Computed values

* Ti₂ZrMoSe₈ [P2/m]: rVV10 net magnetic moment 0.08 μB per atom
* Eu₂BiSb₂ [Immm], under 2 GPa pressure: PBEsol net magnetic moment 2.72 μB per atom
* TiMnFe₂Ir₂Al₂ [I4̄]: PBEsol net magnetic moment 0.39 μB per atom
* CsCoS₂ [Immm], -1.5% biaxial strain parallel to (100): SOGGA net magnetic moment 0.22 μB per atom
* MnZnS₂ [P3m1], FM: r2SCAN net magnetic moment 1.25 μB per atom
* TlFeSi3O8 [P-1]: PBE+U net magnetic moment 0.00 μB per atom
* ScTiCu₄ [P4/mmm]: PBEsol+SOC net magnetic moment 0.05 μB per atom
* Fe₃CoSi₄ [R3], +1.2% biaxial strain parallel to (0001): WC net magnetic moment 0.22 μB per atom
* Mo₂InGaO₈ [Imm2], under 2.5 GPa pressure: MN15-L net magnetic moment 0.17 μB per atom
* Gd₂Pd₆In [P3̄m1]: PBEsol net magnetic moment 1.57 μB per atom
* alpha-cobalt metal [P6₃/mmc]: r2SCAN-L net magnetic moment 1.64 μB per atom [experiment: saturation moment per atom 1.72 μB (from saturation magnetisation)]
* Ag₂CoSiTe₄ [I4̄2m]: r2SCAN-L net magnetic moment 0.37 μB per atom
* URhIn [P-62m]: PBEsol net magnetic moment 0.62 μB per atom
* SbNiF₆ [R3̄], under 3 GPa pressure: LDA net magnetic moment 0.20 μB per atom
* Co5Ir [P4/mmm], -0.5% biaxial strain in the (001) plane: PBEsol net magnetic moment 1.28 μB per atom
* RuCo₂NiSi₂ [P3m1]: r2SCAN net magnetic moment 0.37 μB per atom
* NbCo [R3̄m]: PBEsol+SOC net magnetic moment 0.46 μB per atom
* CsRb₂MnO₄ [I4̄2m]: PBEsol+SOC net magnetic moment 0.25 μB per atom
* D019 WCo₃ [P6₃/mmc]: PBEsol net magnetic moment 0.19 μB per atom
* Pt₄NiCu₅ [P4/mmm]: r2SCAN net magnetic moment 0.07 μB per atom
* Ba2CoWO6 [Fm-3m]: LDA net magnetic moment 0.30 μB per atom [experiment: saturation moment per atom 0.21 μB (in a saturating field, 1.6 K, pulsed-field magnetization)]
* PtNi4 [I4/mmm]: HSE06 net magnetic moment 0.78 μB per atom
* Cu2Sb-type manganese aluminum germanide [P4/nmm], +0.5% strain applied along the [100] axis: optB88-vdW net magnetic moment 0.58 μB per atom [experiment: unstrained MnAlGe (Cu2Sb type, P4/nmm): saturation moment per atom 0.567 μB (spontaneous moment)]
* Hf₂TiVO₈ [Pmm2], under 1.5 GPa pressure: PBEsol net magnetic moment 0.08 μB per atom